| crystal | space group | functional | volume [Å³/atom] | lab value |
|---|---|---|---|---|
| Sr4Fe3MoO12 | P4/mmm, No. 123 | r²SCAN+U | 12.1 | - |
| NaBa4Sb3O12 | Im-3m, No. 229 | DFT (r2SCAN) | 14.3 | volume = 14.18 Å³/atom (298 K, diffraction) |